Computed values

Experiment gives unstrained SnLa2MgO6 (P21/c) a highest zone-centre phonon of 668.6 cm⁻¹ (powder, Raman).
Task: estimate the GGA-PBEsol result for SnLa₂MgO₆ (R3̄) (ε_[0001] = +1.6%, uniaxial) (remark: without LO-TO splitting).
Answer: highest-frequency Γ mode without LO–TO splitting 658 1/cm